DFT results

[DFT-PBEsol] α-Ti (P63/mmc), +0.8% biaxial strain in the (0001) plane: average volume per atom = 16.8 A^3/atom; vs observed: unstrained Ti (P63/mmc): volume 17.64 Å³/atom (diffraction)
[DFT-PBEsol] hexagonal Ti3AlC2 (titanium aluminum carbide 312) (P63/mmc, hexagonal): average volume per atom = 12.4 A^3/atom